With DFT (PBEsol), we obtain for Cu7In6 (space group R-3m) a bulk modulus of 95 GPa. With BEEF-vdW, we obtain for the point defect Zr_Bi (site 2 of 2) in Bi3Se4 (space group R-3m) (1 in every 12 substituted) (remark: doubtful: it includes the strain energy of another functional's geometry) a substitution energy of -1.35 eV. Calculations on the point defect Cl_N (site 2 of 2) in orthorhombic MgSiN2 (1 in every 16 substituted) with GW (G₀W₀@r2SCAN) yield a calculated widest gap near the Fermi level of 2.629 eV and a calculated gap between filled and empty levels of 2.554 eV. Experiment gives undoped MgSiN2 (wurtzite-type superstructure, orthorhombic, Pna21) a band gap of 5.6 eV (powder, X-ray absorption and emission spectroscopy). Calculations on ScGeSe (space group P4/nmm) with DFT-LDA yield a bulk modulus of 92 GPa. With HSE06 hybrid DFT, we obtain for the point defect V_Zn[0] (site 1 of 8) in Zn8SSe7 (space group P3m1) (supercell of 48 atoms) (remark: doubtful: the moment doesn't fit the electron count, so bands are partly filled on this k-mesh) a calculated widest gap near the Fermi level of 1.796 eV, a calculated gap between filled and empty levels of 0.000 eV, a net spin moment of the cell of 0.503 μB and a largest spin moment on one atom of 0.098 μB. With HSE06 hybrid DFT, we obtain for CaYS2 (space group P6_3/mmc) a density of states within about 0.2 eV of the Fermi level of 0.304 states/eV per atom. Calculations on the Cu2GeS3 (100) surface (space group Cmc2_1) (11.0 Å thick film) with HISS yield a calculated band gap of 2.40 eV. Experiment gives bulk Cu2GeS3 (Cc) a band gap of 1.65 eV (powder, 295 K, quantum-efficiency edge). Calculations on W5MoIr5Cu (space group Pm) with r2SCAN meta-GGA yield a density of states within about 0.4 eV of the Fermi level of 0.565 states/eV per atom. With HSE06 hybrid DFT, we obtain for the point defect Hf_Sc in Sc2CdSe4 (space group I4_1/amd) (1 in every 8 substituted) (remark: doubtful: a missing or small moment may come from starting with too little spin, or none) a calculated gap between filled and empty levels of 0.000 eV. With HSE06 hybrid DFT, we obtain for the point defect V_Sb[0] in AgCu2SbTe4 (space group I-42m) (40-atom supercell, elemental reference states) (remark: doubtful: it includes the strain energy of another functional's geometry) a formation energy of 2.96 eV. With optB86b-vdW, we obtain for Cu substituting for Co in W2IrCo (space group P4/mmm) (1 in 8) (remark: doubtful: it includes the strain energy of another functional's geometry) a substitution energy of 0.81 eV. Calculations on Hf3Ta3ZrV2 (space group R3) with r2SCAN meta-GGA yield a density of states within about 0.4 eV of the Fermi level of 1.195 states/eV per atom.